Computed values

γ-iron(II) orthosilicate (Fd-3m, no. 227), using the Pd₂SiO₄ cell parameters by WC → net moment 1.1 μB/atom
HfZr3O8 (Pmm2), +3% biaxial strain in the (001) plane by vdW-DF-cx (remark: doubtful) → hole mass (harmonic mean over directions) 1.361 m_e
Na6SbBi (P-6m2), -1% uniaxial strain along [0001] by PBE0 → calculated smallest direct gap 1.256 eV
TiSi₂O₆ (C222, no. 21), biaxial ε_∥ = -1%, (001) plane by r²SCAN0 → calculated band gap 6.9 eV
Ag₂InScF₆ (Fm-3m, no. 225) by PBEsol (remark: doubtful: the gap is so narrow that the bands may be inverted) → hole mass (harmonic mean over directions) 1.702 m_e
In3As2Sb (Cm) by SevenNet-0 (machine-learned potential) → volume 32 Å³/atom
ZrWGe2Si2 (C2), on the lattice of TiWGe2Si2 by RPBE → density of states within about 0.2 eV of the Fermi level 0.286 states/eV per atom
theta-aluminum(III) oxide by PBEsol → mean electron mass 0.36 m_e
hcp Ag (P63/mmc) by vdW-DF-C09 → volume 17 Å³/atom; vs observed: volume 17.81 Å³/atom (diffraction)
SnSiO₄ (C2, no. 5) by HSE06@PBE → calculated band gap 4.8 eV
Li₅InN₂Te (P4/mmm, no. 123) by PET-OMat-S (machine-learned potential) → bulk modulus 43 GPa
ScSbSe₂Te (R3m, no. 160) by PBE+D3(BJ) (remark: doubtful) → static permittivity 39